Computed values

ZnCaO2 (001) in Pnma, No. 62, film thickness 10.7 Å | GGA-PBEsol | computed minimum direct band gap: 2.004 eV
NaKRb2Cs8As4 in Imm2, No. 44 | PET-OMAD-S (machine-learned potential) | mean atomic volume: 42.3 Å³/atom
alpha-Ti2O3 | GGA-PBEsol | electronic density of states near the Fermi level (within about 0.4 eV): 0.581 states/eV per atom
Zn4STe3 (100) in I-42m, No. 121, film thickness 8.8 Å | HSE | mean NN distance: 2.421 Å | slab thickness between the outermost nuclei: 6.472 Å | shortest interatomic contact: 2.227 Å
HfNi2Si in Pmma, No. 51 | GGA-PBEsol | electronic density of states near the Fermi level (within about 0.2 eV): 0.535 states/eV per atom
GaAlAgPd6 in Fmm2, No. 42 | HSE | computed band-gap energy: 0.00 eV
Cu4NiPt5 (110) in P4/mmm, No. 123, film thickness 5.8 Å | r²SCAN (remark: doubtful) | surface energy: 2.09 J m-2
CdSr2As2 (100) in Cmc21, No. 36, film thickness 8.8 Å | PBEsol+D3(BJ) | electron affinity χ: 3.35 eV
Y3Ag8 in C2/m, (100) surface, 9.1 Å film | HSE | electronic density of states near the Fermi level (within about 0.2 eV): 0.471 states/eV per atom
Zn2CdHg4STe6 in Cm | PET-MAD-S 1.6 (machine-learned potential) | polycrystalline transverse sound velocity: 1.528 km s⁻¹ | Debye temperature derived from elastic moduli: 161.2 K
TiSi3C4 in Cm, No. 8 | HSE | a-axis length: 11.55 Å | unit-cell parameter b: 3.136 Å | c: 5.487 Å | density: 3.417 g/cm³ | mean NN distance: 1.896 Å | β angle of the conventional unit cell: 118.3 degrees
Ni3Co2 (110) in I4/mmm, No. 139, film thickness 5.2 Å | HSEsol (remark: doubtful: the run may have ended in a false, metastable or unconverged electronic or spin state) | magnetic moment: 1.33 μB/atom
Ni3Ti5 in P4/mmm, No. 123 | GGA-PBEsol (remark: without LO-TO splitting) | ω_max(Γ): 303 1/cm
wurtzite-derived CdGeN2 (010), film thickness 10.3 Å | r²SCAN | ionization potential: 5.90 eV
Pd3Pt3Ti2 in P63/mmc, No. 194 | HSE | electronic density of states near the Fermi level (within about 0.4 eV): 0.192 states/eV per atom
NaP, slab model of the (001) surface, thickness of about 10 Å, with substitution of the outermost Na by K | GGA-PBEsol | ionization potential: 1.71 eV
ZnBa (110) in Pm-3m, No. 221, film thickness 16.9 Å | vdW-DF3-opt1 (remark: doubtful: it includes the strain energy of another functional's geometry) | surface energy: 0.58 J m-2
Sc2O2ClBr in Pmm2, No. 25, 2D sheet, 1L nanosheet | N12 (remark: doubtful) | electron affinity χ: 4.20 eV
GeSbTe3 in P21/m, sheet, 1 layer | DFT-LDA | electronic density of states near the Fermi level (within about 0.2 eV): 0.550 states/eV per atom
Sb5Se8 (001) in F-43m, No. 216, film thickness 17.5 Å | HSE (remark: doubtful: it includes the strain energy of another functional's geometry) | surface energy: 0.06 J m-2
Al8Mo2Nb in C2/m, No. 12 | SevenNet-0 (machine-learned potential) | G_VRH: 28.06 GPa | VRH-averaged elastic modulus E: 79.24 GPa | Hill-averaged Poisson ratio: 0.412 | polycrystalline longitudinal sound velocity: 6.208 km s⁻¹ | polycrystalline transverse sound velocity: 2.400 km s⁻¹ | Debye temperature derived from elastic moduli: 324.9 K
Hf4NbMoC6 in Amm2 | mBEEF | electronic density of states near the Fermi level (within about 0.4 eV): 0.414 states/eV per atom
Pd5Fe3 (110) in P4/mmm, No. 123, film thickness 5.7 Å | r²SCAN | electronic density of states near the Fermi level (within about 0.2 eV): 0.660 states/eV per atom | largest local magnetic moment (spin contribution): 3.391 μ_B
In5NP4 in R3m, No. 160 | PET-MAD-S 1.6+D3(BJ) (machine-learned potential) | heat of formation: -0.21 eV/atom
Ni8MoV in P4/m, No. 83 | HSE | heat of formation: 0.04 eV/atom
GaY5Se4 in I4/m, No. 87 | GGA-PBEsol | electronic density of states near the Fermi level (within about 0.4 eV): 0.352 states/eV per atom
Fe2Pt2Ni3 in C2/m | MACE-MPA-0 (machine-learned potential) | lowest zone-center optical phonon frequency (negative if imaginary): 92.80 1/cm
Nb4CdCaO12 in C2/m, No. 12 | r²SCAN (remark: doubtful) | harmonic average of the effective mass of holes over crystal directions: 1.851 m_0
ZnRh3La2P4 in P-4m2, No. 115, Zn-site Li (LiZn), 1/4 substitution | PET-MAD-S 1.6 (machine-learned potential) | substitution energy E_sub: -0.91 eV
Nb3Sr2CsO10 in P4/mmm, No. 123, Nb-site Mo (MoNb) (6-fold site), 1/6 substitution | GGA-PBEsol | substitution energy E_sub: 2.40 eV
Al2GaN3 in P4/nmm, No. 129, N-site O (ON) (next to 5 Al and 1 Ga), 1/24 substitution | HSE (remark: doubtful) | computed maximum gap around the Fermi energy: 2.646 eV | total magnetic moment per cell: 0.000 μ_B | largest local magnetic moment (spin contribution): 0.000 μ_B [experiment: Al2GaN3 (alloy, P63mc): band gap 4.87 eV (film, optical transmittance and reflectance)]
CrSCl in P3m1, No. 156, 2D sheet, 1L nanosheet | HISS | computed band-gap energy: 3.78 eV